Computed values

With PET-OMat-S (machine-learned potential), we obtain for Nb2CPb in P6_3/mmc, No. 194 a B_0 of 131 GPa. Calculations on HfZr4C2P3 in R-3m with SevenNet-0 (machine-learned potential) yield a B_0 of 150 GPa. With SevenNet-0 (machine-learned potential), we obtain for HfSnSiGeO8 in I-4m2, No. 119 a B_0 of 194 GPa. In the lab, SnO2 (P42/mnm) shows a bulk modulus of 212.3 GPa (rutile). With RPBE, we obtain for rutile stannic oxide a B_0 of 161 GPa. Experimentally, Ge3N4 (P63/m) has a bulk modulus of 218 GPa (β). Calculations on beta-germanium(IV) nitride in P6_3/m, No. 176 with PBEsol yield a B_0 of 187 GPa. Calculations on Fe3Co2Cu7 in P-4m2, No. 115 with MACE-MPA-0 (machine-learned potential) yield a B_0 of 146 GPa. When Bi (R-3m) is measured, the bulk modulus is 31.5 GPa (298 K, isothermal). Calculations on simple cubic bismuth in Pm-3m, No. 221 with PBEsol yield a B_0 of 54 GPa. As measured, Ni (Fm-3m) has a bulk modulus of 186 GPa. With PET-OMat-S (machine-learned potential), we obtain for Ni in Fm-3m a B_0 of 207 GPa. Calculations on TiAgGa2 in Fm-3m, No. 225 with PET-OMat-S (machine-learned potential) yield a B_0 of 88 GPa. With PBEsol, we obtain for Cs2HgS2O6 in R-3m, No. 166 a B_0 of 36 GPa. With r2SCAN, we obtain for SrAlSiH in P3m1, No. 156 a B_0 of 56 GPa. Calculations on YPb3 in Pm-3m, No. 221 with vdW-DF-cx yield a B_0 of 55 GPa. Calculations on Pt2PdNiSi4 in Pm, No. 6 with PET-OMat-S (machine-learned potential) yield a B_0 of 161 GPa. Calculations on Nb3V2N5 in Amm2, No. 38 with PET-OMat-S (machine-learned potential) yield a B_0 of 319 GPa. Calculations on ordered In0.5Ga0.5P in P-4m2, No. 115 (on the lattice of InGaAs2) with SevenNet-0 (machine-learned potential) yield a B_0 of 31 GPa. Calculations on Ni2CuAl2 in P3m1 with MACE-MPA-0 (machine-learned potential) yield a B_0 of 124 GPa. In the lab, YZn (Pm-3m) shows a bulk modulus of 62 GPa. With PBEsol, we obtain for CsCl-type YZn a B_0 of 67 GPa. Experimentally, ZrN (Fm-3m) has a bulk modulus of 248 GPa. Calculations on rock-salt ZrN in Fm-3m with AM05 yield a B_0 of 270 GPa. Calculations on Ca2AlTaO6 in P4/mmm with PBEsol yield a B_0 of 189 GPa. Calculations on LaNdCrO4 in I4mm, No. 107 with SevenNet-0 (machine-learned potential) yield a B_0 of 137 GPa. Calculations on TiMo in Pm-3m, No. 221 with PBEsol yield a B_0 of 186 GPa. Calculations on MgNiF4 in Cmmm, No. 65 with PBEsol yield a B_0 of 112 GPa. With vdW-DF-cx, we obtain for ordered GaAs0.5Sb0.5 in P-4m2, No. 115 (on the lattice of In2AsSb) a B_0 of 18 GPa. With PBEsol, we obtain for TiMo2B6 in R-3m, No. 166 a B_0 of 296 GPa.